Calculated properties

| crystal | symmetry | method | volume [Å³ per atom] | experiment |
|---|---|---|---|---|
| Ca2RhAu3Ge4 | P-4m2 | r2SCAN | 19.8 | - |
| monoclinic NiRh₂Ir | C2/m, no. 12 | r2SCAN | 13.2 | - |
| TiCu2Zn4 | Cmmm | r2SCAN | 13.6 | - |
| rhombohedral Ti₂NbMo₂ | R3̄m, no. 166 | r2SCAN | 16.4 | - |
| monoclinic GeV₂S₄ | C2/m, no. 12 | r2SCAN | 18.2 | - |
| LiCeSnBr6 | P-31c | r2SCAN+U | 32.5 | - |
| Ti5Rh3 | Im-3m | r2SCAN | 14.9 | - |
| ZrO2 | C2/m | r2SCAN | 14.8 | ZrO2 (P21/c): volume = 11.88 Å³/atom (diffraction) |